We ran r2SCAN meta-GGA on a (110) film of MgSbSe2Br (about 11 Å thick (on the ordered crystal's own axes), with Cl for the outermost Br) and found that its electron affinity is 4.14 eV.

When WPt2Cu in P4/mmm is calculated with r2SCAN meta-GGA, the ΔHf is -0.27 eV/atom.

We ran r2SCAN meta-GGA on a Te_Pb^{0} center (site 4 of 4) in triclinic ordered PbS0.125Te0.875 in P-1, #2 (32-atom cell, from the pure elements) and found that its formation energy is 1.96 eV.

When orthorhombic PtPdSi in Pnma, #62 is calculated with AM05, the electronic DOS in a window of about ±0.4 eV centered on the Fermi energy is 0.191 states/eV per atom.

We ran HSE06 hybrid DFT on the (10-10) surface plane of trigonal ScZr2N3 in P-3m1, #164 (8.3 Å film) (remark: doubtful: it includes the strain energy of another functional's geometry) and found that its surface energy is 3.14 J/m^2.

When a V_Rb^{0} center (site 1 of 3) in tetragonal FrRb3Te2 in P-4m2, #115 (24-atom cell) is calculated with HSE06 hybrid DFT, the theoretical largest Eg near the Fermi energy is 2.214 eV, the total spin magnetic moment of the cell is 1 Bohr magnetons and the maximum spin magnetic moment on a single atom is 0.173 Bohr magnetons.

When the (11-20) surface plane of rhombohedral Mg3Ni2In2 in R-3m, #166 (11.2 Å film) is calculated with rev-vdW-DF2 (remark: doubtful: it includes the strain energy of another functional's geometry), the surface energy is 1.07 J/m^2.

When a neutral Co-on-Si antisite in CeCoSi in P4/nmm (24-atom cell) is calculated with DFT (PBEsol), the mean outward relaxation of the nearest neighbours around the defect is -0.036 Å and the maximum change in position of a host atom is 0.135 Å.

We ran MS-B86bl on a two-dimensional crystal of trigonal Ta2CSeTe in P3m1, #156 (1 layer) and found that its electronic DOS in a window of about ±0.2 eV centered on the Fermi energy is 0.179 states/eV per atom.

We ran DFT (PBEsol) on a V_Al^{0} center (4-fold site) in triclinic Ga5Al2N5P2 in P1, #1 (28-atom cell, from the pure elements) and found that its formation energy is 4.19 eV.

When MnRhP in Pnma is calculated with rMS-RPBEl, the net magnetic moment μ is 1.04 Bohr magnetons per atom. In experiments on MnRhP (P-62m), the saturation moment per atom is 1.067 μB (single crystal, 2 K, SQUID magnetometry).

When a neutral Pt vacancy (site 2 of 3) in Mg2Pt5Au in Pbam (32-atom cell) is calculated with DFT-LDA, the electronic DOS in a window of about ±0.4 eV centered on the Fermi energy is 0.739 states/eV per atom.

When the (001) surface plane of monoclinic CoRuP2 in P2_1/m, #11 (5.8 Å film) is calculated with PBEsol+DMFT, the highest long-lived on-site d-electron moment in the paramagnetic (PM) phase is 0.119 Bohr magnetons, the max. instantaneous d moment is 1.470 Bohr magnetons and the m*/m_band is 1.187.

When tetragonal La4Sc in I4/mmm, #139 is calculated with r2SCAN+SOC, the electronic DOS in a window of about ±0.2 eV centered on the Fermi energy is 1.409 states/eV per atom.

We ran HSE06 hybrid DFT on trigonal Zn2Al3 in P-3m1, #164 and found that its electronic DOS in a window of about ±0.4 eV centered on the Fermi energy is 0.318 states/eV per atom.

When tetragonal RbGdTe4 in P4/nbm, #125 is calculated with DFT (PBEsol), the theoretical energy gap between occupied and unoccupied states is 0.000 eV.